We ran r²SCAN+U, for one domain at 0 K on KBaCoF₆ in F-43m and found that its size of the longitudinal piezoelectric coefficient d along c is 0.0 pC/N.
We ran a photodiode's simulation (drift-diffusion, with HSE06's gap and AMSET on r²SCAN's bands) on ordered Mg₀.₂Cd₀.₈Te₀.₂S₀.₈ in I-4 (wavelength: 670, thickness: 2500, diameter: 30, bias: 5, gap: HSE06, bands: semilocal) and found that its quantum efficiency at 670 nm is 0.00 % and its bandwidth-efficiency product is 0.00 GHz.
We ran r²SCAN+rVV10, for the best-conducting or the mean polarisation on ZrCu₈In₃ in R3m (remark: above a zero of ε1 at 0.34 eV that is too damped to count) and found that its energy of the lowest plasmon for the best-conducting or the mean polarisation is 13.50 eV.
We ran r2SCAN on NdRe₂Ge₂ in Imma and found that its formation energy is -0.46 eV per atom.
When L10 PdPt is calculated with r²SCAN+rVV10, the density is 16.83 g/cm³, the energy above competing phases is 7 meV/atom, the cohesive energy is 5.32 eV/atom and the states at Fermi level is 1.65 per eV per atom.
We ran r2SCAN on ordered LaTe₀.₇₅S₀.₂₅ in R-3m (wavelength: 633, thickness: 10) and found that its least plasma energy over polarisations is 2.80 eV, its ratio of the second-greatest to the greatest of the three principal plasma energies is 1, its reflectance at 633 nm is 30 %, its plasmonic quality −ε1/ε2 at 633 nm is 0.26, its lightness L* is 49 and its redness a* is 12.
We ran r2SCAN on Li₂Ni₃F₈ in C2/m and found that its formation energy is -2.50 eV per atom.
When CdAlSbSe in R3m is calculated with r²SCAN+rVV10, the formation energy is -0.51 eV per atom.
When arsenic in Pm-3m is calculated with Meep, on r²SCAN+rVV10, the wire-grid extinction ratio at 248 nm is 10.6 dB and the wire-grid transmittance at 248 nm is 42 %.
When ordered Cd₀.₈Zn₀.₂Se in R3m (start: r²SCAN) is calculated with G₀W₀@r²SCAN, the least direct gap by G0W0 from r2SCAN is 1.85 eV and the excess of the least direct gap over the band gap by G0W0 from r2SCAN is 0.00 eV.
When TlZnGaO₄ in R3m is calculated with HSE06 with spin-orbit coupling where it matters, over all directions, the mean electron effective mass is 0.23 electron masses.
We ran HSE06 on ordered Hf₀.₈₇₅Ti₀.₁₂₅O₂ in P-1 and found that its calculated band gap is 4.67 eV.
We ran r2SCAN on CaTaB₄ in Pbam and found that its net magnetic moment is 0.00 μB per atom.
When BT4 in Pmmn is calculated with HSE06, the lattice thermal conductivity in its best direction at 300 K by the Boltzmann equation in HSE06 is 3.36 W/(m K).
We ran G0W0 with spin-orbit coupling on ordered Cd₀.₅Zn₀.₅Te₀.₅Se₀.₅ in R3m and found that its calculated band gap is 1.62 eV.
When CaCu5-type LaCu₅ in P6/mmm is calculated with r2SCAN, the net magnetic moment is 0.00 μB per atom.
We ran r2SCAN on a (010)-oriented surface of SrLaMnSbO₆ in Pc and found that its ionization potential is 5.10 eV.
When Au5Sn4Sb in R-3m is calculated with r2SCAN, the density is 11.40 g/cm³, the energy above competing phases is 37 meV/atom, the cohesive energy is 3.35 eV/atom and the states at Fermi level is 0.45 per eV per atom.
When ScTiSn in P4/nmm is calculated with r²SCAN+rVV10, the width of the hyperbolic range of photon energy is 0.00 eV, the chroma C* is 5, the lightness L* is 78, the redness a* is -1, the yellowness b* is 5 and the least plasma energy over polarisations is 1.23 eV.
When Nb₂Te in C2/m is calculated with r²SCAN, from the optical spectrum, the plasma energy of the free electrons is 2.41 eV.
When ScZr₃N₄ in Cmmm is calculated with r2SCAN, the net magnetic moment is 0.00 μB per atom.
In experiments on RuAsS (P21/c), the optical gap is 1.2 eV (arsenopyrite type, 298 K, approximate, diffuse reflectance). We ran HSE06 on ruarsite (RuAsS) and found that its calculated band gap is 1.57 eV.
We ran HSE06 on AgCuHgSiS4 in I-4 (temperature: 300) and found that its lattice thermal conductivity in its best direction at 300 K by the Boltzmann equation in HSE06 is 1.26 W/(m K), its mean lattice thermal conductivity with one isotope of each element at 300 K by the Boltzmann equation in HSE06 is 1.12 W/(m K), its share of the heat-carrying phonons' scattering that is by four-phonon collisions at 300 K by the Boltzmann equation in HSE06 is 26.3 %, its free path beyond which half of the heat is carried at 300 K by the Boltzmann equation in HSE06 is 50.5 nm, its lattice thermal conductivity along a at 300 K by the Boltzmann equation in HSE06 is 1.26 W/(m K) and its lattice thermal conductivity along b at 300 K by the Boltzmann equation in HSE06 is 1.26 W/(m K).
When NaAlGe (P4/nmm) is measured, the volume is 21.46 Å³/atom (diffraction). We ran r2SCAN on NaAlGe in P4/nmm and found that its volume is 21.0 Å³ per atom.